DFT results

According to r²SCAN+rVV10, LaMgI5 (Cmcm, orthorhombic) has a total magnetic moment per atom of 0.00 μB per atom.
At the r²SCAN+U level, K2CeMnO4 (P2/c) (remark: the magnetic order is undecided) shows a total magnetic moment per atom of 0.00 μB per atom.
According to r²SCAN, FeCo5Al4 (P4/mmm) has a total magnetic moment per atom of 0.56 μB per atom.
According to r²SCAN+rVV10, RbBaPO4 (Pnma) has a total magnetic moment per atom of 0.00 μB per atom.
At the r²SCAN level, TiAl3-type Pd3Tl shows a total magnetic moment per atom of 0.00 μB per atom.
According to r²SCAN, Mn8Ni9Al18Sb (C2/m, monoclinic) (remark: the magnetic order is undecided) has a total magnetic moment per atom of 0.67 μB per atom.
According to revTPSS, Ti3Cu2 (I4/mmm, tetragonal) has a total magnetic moment per atom of 0.00 μB per atom.
According to r²SCAN+D4, ScAsTe (Pnma, orthorhombic) has a total magnetic moment per atom of 0.00 μB per atom.
At the r²SCAN level, Ga3BN4 (Cm, monoclinic) shows a total magnetic moment per atom of 0.00 μB per atom.
At the r²SCAN0 level, barium metatantalate (P-31m, trigonal) shows a total magnetic moment per atom of 0.00 μB per atom.
According to r²SCAN, Ba2NiOsO6 (P-3m1, trigonal) (remark: the magnetic order is undecided) has a total magnetic moment per atom of 0.27 μB per atom. Experimentally, it has a saturation moment per atom of 0.071 μB (powder, 5 K, SQUID isothermal magnetization).
At the r²SCAN level, Ba3CoN3 (P63/m, hexagonal) shows a total magnetic moment per atom of 0.00 μB per atom.